Computed values

revPBE predicts that wurtzite lithium chloride has a cell volume per atom of 22.3 Å3/atom. Measurements on LiCl (Fm-3m) find a volume of 17.00 Å³/atom (diffraction).
PBE gives KFeS2 (C2/c) a maximum atom-resolved spin moment of 2.497 μ_B. When KFeS2 (C2/c) is measured, the ordered moment is 2.43 μB (for Fe, moment 13 deg from chain axis).
PBE gives RbAlSiO4 (P63) (-3% uniaxial strain along [11-20]) a calculated minimum direct band gap of 4.690 eV.
PBEsol gives ordered Mg₀.₂Zn₀.₈S₀.₈Se₀.₂ (R3m) (+0.75% uniaxial strain along [1-100]) a hole effective mass (harmonic mean over directions) of 0.417 m0, an E_strained − E_unstrained of 0.367 meV per atom and an axial stress under uniaxial loading (tensile positive) of 0.649 GPa.
GLLB-SC predicts that Ba₂BiTaO₆ (Pmm2) (+2% uniaxial strain along [001]) has a calculated minimum direct band gap of 3.877 eV. As measured, Ba2BiTaO6 (R-3) has a band gap of 3.2 eV (film, 40 nm, optical absorption).
SevenNet-0 (machine-learned potential) gives Sr₂HfRuO₆ (P4/mmm) (at 2.5 GPa) a cell volume per atom of 13.2 Å3/atom.
MACE-MPA-0 (machine-learned potential) predicts that L10 NiFe (P4/mmm) (started as Cmmm) has a relative energy vs. the P6̄m2 polymorph of -66.54 meV per atom.
rev-vdW-DF2 predicts that ZnGe₂SnO₅ (P3m1) has a ρ_calc of 5.053 g/cc, an average nearest-neighbor distance ⟨d_NN⟩ of 2.034 Å, a lattice constant a of 3.207 Å, a lattice parameter c of 15.10 Å and a Zn-site bond length averaged over the 3 nearest neighbours of 1.854 Å.
PBEsol predicts that Fe2CoPt3Ni2 (Pmm2) (+1.5% biaxial strain in the (001) plane) has a maximum first-shell Pt–neighbour separation r_max of 2.665 Å and an out-of-plane strain ε_⊥ for the (001) orientation of -1.647 %.
rev-vdW-DF2 gives ordered Sn₀.₅Ge₀.₅O (P4/nmm) (+1% uniaxial strain along [110]) an average lateral strain of -0.140 %.
GFN1-xTB (tight binding) predicts that Sn2Si3Ge5 (I-4m2) has a polycrystalline shear modulus in the Voigt-Reuss-Hill approximation of 29.68 GPa, a Young's modulus E in the Hill approximation of 78.30 GPa, an elastic constant C11 of 120.5 GPa, an elastic constant C12 of 41.13 GPa, an elastic constant C13 of 57.36 GPa and an elastic constant C33 of 97.42 GPa.
MACE-MPA-0 (machine-learned potential) predicts that BaWSb₂ (I4/mmm) has a lowest Γ-point phonon frequency excluding acoustic modes (imaginary reported as negative) of -82.97 cm^-1.
PBEsol gives a 2D sheet of ordered NbS₁.₅Se₀.₅ an enthalpy of formation of -1.06 eV/atom.
PBEsol predicts that GeSi₂O₆ (C2) has a CBM effective mass of 0.52 m0.
HSE06 predicts that PbSrHf₂O₆ (P6̄m2) has a calculated minimum direct band gap of 4.029 eV.
PBE gives Ti (Im-3m) a density of states N(E) averaged over approximately E_F ± 0.2 eV of 2.308 states/eV per atom and a Fermi velocity averaged over the Fermi surface of 2.950 10⁵ m/s.